Crystal; Symmetry; Case; Functional; Remark; Result; experimental value
Li2BaI4; #12; -; PET-OMat-S (machine-learned potential); -; bulk modulus 7 GPa; -
In2Al3As3Sb2; #44; -; DFT-r2SCAN; without LO-TO splitting; highest zone-center phonon frequency 354 cm⁻¹; -
Sr3Ga3Ge2SbO14; #150; -; rVV10; -; theoretical band gap 3.11 eV; -
Ga2AlNSb2; #44; -; DFT-PBEsol; -; lowest optical phonon at the zone centre (negative if imaginary) 43.07 cm⁻¹; -
Ru4C2SSe; P-6m2; -; DFT-r2SCAN; -; "density 8.690 g/cm³; mean distance to the nearest neighbour 2.240 Å; lattice constant a 3.286 Å; lattice constant c 11.02 Å; mean distance from the Ru site to its 3 nearest neighbours 2.110 Å"; -
V4GaSiN2; #187; -; DFT (LDA); -; density of states within about 0.2 eV of the Fermi level 0.841 states/eV per atom; -
Au3VSe4; #215; -; DFT-r2SCAN; -; "lattice constant a 6.013 Å; density 7.315 g/cm³; mean distance to the nearest neighbour 2.469 Å"; -
α-O; C2/m; at 3 GPa; r2SCAN+D3(BJ)+SOC; -; net magnetic moment 1.00 μB per atom; -
KNa2SbSe3S; #8; -; DFT-PBEsol; -; "hole mass (harmonic mean over directions) 0.939 m_e; shear modulus (Hill average) 10.30 GPa; Young's modulus (Hill average) 25.65 GPa; Poisson's ratio (Hill average) 0.245; longitudinal speed of sound in a polycrystal 2.885 km/s"; -
Mg3N2; P63/mmc; +1% biaxial strain in the (0001) plane; DFT-r2SCAN; -; strain normal to the (0001) plane -0.448 %; -
LiBeP; #216; -; r2SCAN+D3(BJ); -; volume 12.7 Å³ per atom; LiBeP (P4/nmm): volume = 13.15 Å³/atom (diffraction)
Hf4N4At3Br; #42; -; PET-MAD-S 1.6+D3(BJ) (machine-learned potential); -; formation energy -1.73 eV per atom; -
FrLuTe2; P63/mmc; -; DFT-r2SCAN; -; static dielectric constant 12.0; -
LuSbSe; #139; -; DFT-PBEsol; -; formation energy -1.20 eV per atom; -
Ge3Sn3Se2Te4; #12; -; DFT-HSE06; -; formation energy -0.17 eV per atom; -
Mg4SSe2Te; #160; -; PBEsol+D3(BJ); -; hole mass (harmonic mean over directions) 0.473 m_e; -
ScInW2N6; #6; -; DFT-HSE06; -; theoretical smallest direct gap 2.606 eV; -
CdSn3Se4; #221; -; DFT-HSE06; -; theoretical band gap 0.00 eV; -
HfMoN; #129; -; WC; -; formation energy -1.44 eV per atom; -
TiNiCuAl; #216; biaxial ε_∥ = -1%, (001) plane; DFT-HSE06; -; lowest optical phonon at the zone centre (negative if imaginary) 132.2 cm⁻¹; -
Li4CaN2; #141; -; PET-OMAD-S (machine-learned potential); -; "elastic constant C44 28.83 GPa; Poisson's ratio (Hill average) 0.228; longitudinal speed of sound in a polycrystal 7.915 km/s; transverse speed of sound in a polycrystal 4.699 km/s; elastic Debye temperature 665.7 K"; -
CaScAu2Ga2; #164; pressurized to 4 GPa; DFT-HSE06; without LO-TO splitting; highest zone-center phonon frequency 239 cm⁻¹; -
ZrVGe; #129; -; HSE12; -; volume 16.6 Å³ per atom; -
VFeCoZn; #216; -; r2SCAN-L; -; "density of states within about 0.2 eV of the Fermi level 0.292 states/eV per atom; mean Fermi velocity 1.708 10⁵ m/s"; -